According to r²SCAN, SrAl2O4 (space group P63) has a calculated band gap of 4.80 eV. As measured, SrAl2O4 (P21) has a band gap of 6.5 eV.